LaScTa2O8 (P2) by MACE-MPA-0 (machine-learned potential) -> volume 13.2 Å³ per atom
BaCaCu2Se4 (P4/mmm) by DFT-PBE -> volume 25.8 Å³ per atom
Cd2SSe (R-3m) by DFT (LDA) -> formation energy -0.51 eV per atom
wurtzite CdS (P63mc), -0.8% biaxial strain in the (0001) plane by DFT-PBE -> lowest optical phonon at the zone centre (negative if imaginary) 44.75 cm⁻¹
In6CrO12 (R-3) by DFT-PBEsol -> formation energy -1.59 eV per atom
Si3Ge5 (P-43m), -1% biaxial strain in the (001) plane by CHGNet 0.3.0 (machine-learned potential) -> energy relative to the unstrained cell 0.151 meV/atom, mean in-plane stress, positive in tension -0.185 GPa
CuAu-ordered copper indium telluride, under 2 GPa by PBEsol0 -> calculated smallest direct gap 1.086 eV; vs experiment: CuInTe2 (chalcopyrite, I-42d) at ambient pressure: band gap = 0.95 eV (298 K)
strontium zirconate (SrZrO3) (P63/mmc) by PET-OMat-S (machine-learned potential) -> volume 15.1 Å³ per atom; vs experiment: SrZrO3 (Pnma): volume = 13.79 Å³/atom (diffraction)
ZrWSiN (R3m) by DFT (LDA) -> density 9.594 g/cm³, mean distance to the nearest neighbour 2.255 Å, lattice constant a 3.169 Å, lattice constant c 18.93 Å, mean distance from the W site to its 3 nearest neighbours 2.098 Å
CoNi2B3 (C2/m) by rSCAN -> density of states within about 0.4 eV of the Fermi level 0.343 states/eV per atom
Pb2NbTiO6 (P4/mmm), +1.2% (110) biaxial strain by DFT-PBEsol -> calculated band gap 0.00 eV
strontium titanate (SrTiO3) (P63/mmc) by DFT-HSE06 -> calculated smallest direct gap 3.221 eV; vs experiment: SrTiO3 (cubic perovskite): smallest direct gap = 3.75 eV (298 K, Gamma-Gamma)